Simulation summary

Task: estimate the PBEsol result for cubic YPtSb (F-43m, cubic).
Answer: a 6.529 Å
In the lab, it shows a = 6.538 Å (polycrystal, powder X-ray diffraction at room temperature).

Q: What does PBE+D3(BJ) give for P substituting for S (site 2 of 7) in W4S7Se (Pm) (7.14% P)?
A: The a is 5.507 Å, the lattice parameter b is 3.181 Å, the c-axis length is 12.03 Å, the average of the 3 shortest interatomic distances from the doping site is 2.419 Å and the relative variation of the volume per atom is -0.915 %.

Task: estimate the PBEsol result for cubic MoC (F-43m, cubic).
Answer: a 4.640 Å, density ρ 7.178 g cm⁻³, average nearest-neighbor distance 2.009 Å and separation of the closest pair of atoms 2.009 Å
As measured, MoC (phase not stated) has a density of 9.15 g/cm³ (calculated from X-ray cell).

Q: What does PBEsol give for cubic KNaSe (F-43m, cubic)?
A: The a is 7.242 Å, the density ρ is 2.466 g cm⁻³, the average nearest-neighbor distance is 3.136 Å and the separation of the closest pair of atoms is 3.136 Å.

Q: What does PBEsol give for Au<sub>Ag</sub> (site 2 of 5) in monoclinic Ag<sub>5</sub>CuSn<sub>2</sub> (Pm, monoclinic) (ε<sub>biaxial</sub> = +0.8%, strain plane (001) in the ordered-cell basis, Au doping level 10%)?
A: The a is 5.074 Å, the lattice parameter b is 4.722 Å, the c-axis length is 5.874 Å, the average of the 12 shortest interatomic distances from the doping site is 2.922 Å and the relative variation of the volume per atom is 0.082 %.

Task: estimate the rev-vdW-DF2 result for rhombohedral PbSb<sub>2</sub>Te<sub>4</sub> (R-3m, rhombohedral).
Answer: a 4.394 Å, c-axis length 41.71 Å, density ρ 6.864 g cm⁻³, average nearest-neighbor distance 3.109 Å and mean interlayer distance 13.90 Å
In experiments on it, a = 4.35, c = 41.712 Å (X-ray diffraction).

Q: What does PBE+D3(BJ) give for Bi<sub>Te</sub> in hexagonal Ga<sub>2</sub>TeSe (P-6m2, hexagonal) (1-in-8 replacement)?
A: The a is 3.925 Å, the c-axis length is 16.31 Å, the average of the 3 shortest interatomic distances from the doping site is 2.740 Å and the relative variation of the volume per atom is -0.116 %.

Q: What does PBE give for P substituting for O (3-fold site) in monoclinic HfO2 (P21/c) (1 in 16)?
A: The a is 5.210 Å, the lattice parameter b is 5.333 Å, the c-axis length is 5.249 Å, the average of the 3 shortest interatomic distances from the doping site is 2.524 Å and the relative variation of the volume per atom is 2.186 %.

Task: estimate the PBEsol result for monoclinic SnGeO<sub>4</sub> (P2<sub>1</sub>/c, monoclinic).
Answer: a 5.475 Å, lattice parameter b 4.633 Å, c-axis length 5.482 Å, density ρ 6.584 g cm⁻³, average nearest-neighbor distance 1.922 Å and conventional-cell β 112.1 °

Q: What does r2SCAN give for P<sub>C</sub> (site 2 of 3) in monoclinic Mo<sub>6</sub>C<sub>5</sub> (C2/m, monoclinic) (1-in-15 replacement)?
A: The a is 5.437 Å, the lattice parameter b is 9.409 Å, the c-axis length is 5.386 Å, the average of the 6 shortest interatomic distances from the doping site is 2.387 Å and the relative variation of the volume per atom is 3.708 %.

Task: estimate the PBEsol result for Zn<sub>Li</sub> (next to 4 Li, 1 Na and 3 Sc) in rhombohedral NaLi<sub>6</sub>Sc (R-3m, rhombohedral) (1-in-24 replacement).
Answer: a 4.950 Å, c-axis length 24.71 Å, average of the 8 shortest interatomic distances from the doping site 2.842 Å and relative variation of the volume per atom -1.560 %

Task: estimate the PBE+D3(BJ) result for Cl<sub>S</sub> (site 3 of 5) in trigonal Sn<sub>3</sub>S<sub>5</sub>Se (P3m1, trigonal) (5% Cl doping).
Answer: a 3.707 Å, c-axis length 17.59 Å, average of the 3 shortest interatomic distances from the doping site 2.762 Å and relative variation of the volume per atom 1.053 %